How well do first-principles methods describe C6H18MgN4O12S2 (P-1)?

Volume. Calculations give 9.41 Å³/atom with r²SCAN+rVV10. Measurements give 9.91 Å³/atom (298 K, diffraction).